SrCuBiSe3 (space group P21/m) | PET-OMAD-S+D3(BJ) (machine-learned potential) (remark: without LO-TO splitting) | highest zone-center phonon 189 cm⁻¹
CuAl₅ (space group No. 12) | EAM (force field) | shear modulus (Hill average) 36.13 GPa | Young's modulus (Hill average) 96.21 GPa | Poisson's ratio (Hill average) 0.332 | longitudinal speed of sound in a polycrystal 6.439 km/s | transverse speed of sound in a polycrystal 3.233 km/s | elastic Debye temperature 429.4 K
scheelite-type calcium tungsten oxide | HSE06 | volume 13 Å³ per atom; vs experiment: volume 13.03 Å³/atom (diffraction)
NbRh₂Hg (space group No. 139) | BEEF-vdW | volume 17 Å³ per atom
MnHgCl₂ (space group No. 12) | WC (remark: doubtful: it includes the strain energy of another functional's geometry) | formation energy -0.7 eV per atom
PbSbO₂I (space group No. 63) | r2SCAN | static dielectric constant 29
Ti₃Ga (space group No. 63), in the Ti₃Si lattice | HSE06 | calculated band gap 0.0 eV
Lu₂NiZnSi₂ (space group No. 25) | BLYP (remark: doubtful: it includes the strain energy of another functional's geometry) | formation energy -0.6 eV per atom
scheelite-type barium tungsten oxide | LDA | formation energy -3.0 eV per atom; vs experiment: formation enthalpy -402 kcal/mol (298 K)
In₂AlAs₃ (space group No. 156) | PBEsol | volume 26 Å³ per atom
LuWN3 (space group Ama2) | r2SCAN (remark: without LO-TO splitting) | highest zone-center phonon 949 cm⁻¹
Heusler CrFe₂Ga (space group No. 225) | PET-OMat-S (machine-learned potential) | lowest optical phonon at the zone centre (negative if imaginary) 180.4 cm⁻¹
InGaAlVAs₄ (space group No. 6) | PBEsol | formation energy -0.1 eV per atom
AsSeCl (space group P3m1), at 1 GPa | HSE06+D3 | lowest optical phonon at the zone centre (negative if imaginary) 96.25 cm⁻¹
NbPtCu (space group No. 187) | PBEsol | lowest optical phonon at the zone centre (negative if imaginary) 80.51 cm⁻¹ | resistivity from phonons at 300 K (in the basal plane) 22.82 μΩ cm | resistivity from phonons at 300 K (along c) 19.70 μΩ cm | electron-phonon coupling constant λ 0.689 | electrons' mean free path at 300 K 4.054 nm
Lu₂In₂GaN₅ (space group No. 166) | MACE-MPA-0 (machine-learned potential) | shear modulus (Hill average) 85.34 GPa | Young's modulus (Hill average) 218.4 GPa | elastic constant C11 308.7 GPa | elastic constant C12 121.3 GPa | elastic constant C13 78.06 GPa | elastic constant C33 317.7 GPa
Ga₅PN₃Sb (space group No. 160) | HSE06 | volume 16 Å³ per atom
rubidium hexafluoroiridate(V) (space group No. 166) | PBEsol | bulk modulus 15 GPa
Zn2PbO4 (space group Cmmm) | TPSS | density of states within about 0.2 eV of the Fermi level 0.127 states/eV per atom
BaRh₂Cu (space group No. 166) | r2SCAN | density 7.438 g/cm³ | mean distance to the nearest neighbour 2.637 Å | lattice constant a 4.378 Å | lattice constant c 16.41 Å | mean distance from the Cu site to its 6 nearest neighbours 2.536 Å
Ti₃ZnO (space group No. 194) | PBEsol | bulk modulus 148 GPa
Mg₃ZnSe₄ (space group No. 215), pressure: 10 GPa | r2SCAN | lattice constant a 5.608 Å | density 4.277 g/cm³ | mean distance to the nearest neighbour 2.400 Å | mean distance from the Mg site to its 4 nearest neighbours 2.448 Å
BaPbF₄ (space group No. 123) | SevenNet-l3i5 (machine-learned potential) | shear modulus (Hill average) 23.81 GPa | Young's modulus (Hill average) 63.29 GPa | elastic constant C11 93.80 GPa | elastic constant C12 46.02 GPa | elastic constant C13 44.00 GPa | elastic constant C33 100.1 GPa
Lu₃InC₂F₄ (space group No. 8) | optB88-vdW (remark: doubtful) | hole mass (harmonic mean over directions) 0.680 m_e